Computed values

RbOs2S6 [Fd-3m, cubic] was studied in MACE-MPA-0 (machine-learned potential), where its K_0 equals 62 GPa.
Within PET-OMAD-S (machine-learned potential), Co2HfSi2 [I4/mmm] is found to have a lowest optical-branch frequency at the BZ center (negative for an imaginary mode) of 138.9 cm-1.
Within PBE, AgYSe2 [P3m1] is found to have a m_h* (harmonic average over directions) of 0.503 m_0, a Voigt–Reuss–Hill shear modulus of 10.80 GPa, a VRH-averaged elastic modulus E of 29.84 GPa, a C11 of 54.17 GPa and a C12 of 40.92 GPa.
Within MACE-MPA-0 (machine-learned potential), Al3NP2 [C222, orthorhombic] is found to have a Voigt–Reuss–Hill shear modulus of 43.21 GPa, a VRH-averaged elastic modulus E of 114.1 GPa, a Poisson's ratio (Voigt–Reuss–Hill average) of 0.321, a Vickers hardness (empirical model) of 6.525 GPa, a speed of sound (longitudinal, polycrystalline) of 7.921 km s⁻¹ and a transverse wave speed c_T in a polycrystalline solid of 4.069 km s⁻¹.
Ni3AlC [Pm-3m, cubic] was studied in r²SCAN (remark: doubtful: the average over energy may be far from the value at the Fermi level itself, and can even change the other way), where its density of states N(E) averaged over approximately E_F ± 0.2 eV equals 0.389 states/eV per atom.
Li3V3NiO8 [C2] was studied in PBE+U, where its formation energy from the elements equals -2.28 eV per atom.
Within GLLB-SC, MgZnO2 [P-4m2, tetragonal] is found to have an electron effective mass of 0.35 m_0.
rock-salt CdTe [Fm-3m, cubic] was studied in PBE, where its K_0 equals 47 GPa. Experimentally, it has a bulk modulus of 68.7 GPa (6-coordinate, high-pressure phase).
Within Tersoff (force field), ZnO [F-43m] (-4.5% biaxial strain in the (110) plane) (remark: without LO-TO splitting) is found to have a top zone-centre optical mode of 753 cm-1. As measured, ZnO (P63mc) has a highest zone-centre phonon of 552 cm⁻¹ (the silent B1 mode, at 10 K, by inelastic neutron scattering, on a single crystal).
Within PBE, PdPtTe2 [P-3m1] (+1.2% uniaxial strain along [1-100]) is found to have a density of states N(E) averaged over approximately E_F ± 0.2 eV of 0.553 states/eV per atom, an elastic strain energy of 0.548 meV atom⁻¹ and a stress along the uniaxial loading direction (positive for tension) of 0.626 GPa.
CuAsF4 [Cmmm, orthorhombic] was studied in PET-MAD-S 1.6 (machine-learned potential), where its K_0 equals 72 GPa.
Within PBEsol, GaAl2P3 [P3m1] is found to have a static k value of 11.2.
A freestanding sheet of SnAs2Se2Te2 (lattice parameters set to SnSb2Se2Te2 values) was studied in rVV10, where its calculated E_gap equals 0.00 eV.
Within PBEsol, Fe2Ni5 [R-3m, rhombohedral] (biaxially strained by +1.5% in the (11-20) plane) is found to have a net magnetic moment μ of 1.14 μB/atom.
Within SevenNet-0 (machine-learned potential), KAg2AsO4 [I-42m] (+3% uniaxial strain along [110]) is found to have an elastic strain energy of 1.418 meV atom⁻¹ and a stress along the uniaxial loading direction (positive for tension) of 0.918 GPa.
Hg5Se2Te3 [R3m, rhombohedral] (biaxially strained by +3% in the (001) plane) was studied in Stillinger-Weber (force field), where its lowest optical-branch frequency at the BZ center (negative for an imaginary mode) equals 22.32 cm-1.
Within AM05, a freestanding sheet of GaSbBr6 (under an in-plane biaxial strain of +6%) is found to have a calculated E_gap of 2.33 eV.
Within r²SCAN, a sheet of Ga6Te3Se2S (+6% uniaxial strain along a shortest lattice vector) is found to have an elastic strain energy of 23.16 meV atom⁻¹ and an in-plane uniaxial stress (+ tensile, − compressive) of 3.553 N/m.
Within LAK, Nb3MoN4 [Pmm2, orthorhombic] (+3% axial strain in the [010] direction) is found to have a density of states N(E) averaged over approximately E_F ± 0.2 eV of 0.279 states/eV per atom.
K2NiF4-type K2MnF4 (+0.75% axial strain in the [110] direction) was studied in SevenNet-l3i5+D3(BJ) (machine-learned potential), where its elastic strain energy equals 0.132 meV atom⁻¹ and its stress along the uniaxial loading direction (positive for tension) equals 0.331 GPa.
Pt2Pd3RuSi3 [Pm, monoclinic] (-1.5% axial strain in the [100] direction) was studied in vdW-DF, where its calculated E_gap equals 0.00 eV.
HfZrV2Si4 [Pmmm, orthorhombic] (lattice parameters set to HfZrTi2Si4 values) was studied in optB86b-vdW, where its density of states N(E) averaged over approximately E_F ± 0.2 eV equals 0.673 states/eV per atom.
Ga2AlPAs2 [P3m1, trigonal] was studied in PBEsol, where its calculated E_g (direct) equals 0.717 eV.
Within PET-OMAD-S (machine-learned potential), SnSi13 [R3, rhombohedral] (lattice parameters set to GeSi13 values) is found to have a C44 of 40.97 GPa, a Poisson's ratio (Voigt–Reuss–Hill average) of 0.293, a speed of sound (longitudinal, polycrystalline) of 7.397 km s⁻¹, a transverse wave speed c_T in a polycrystalline solid of 4.006 km s⁻¹ and a Debye characteristic temperature from elastic data of 488.6 K.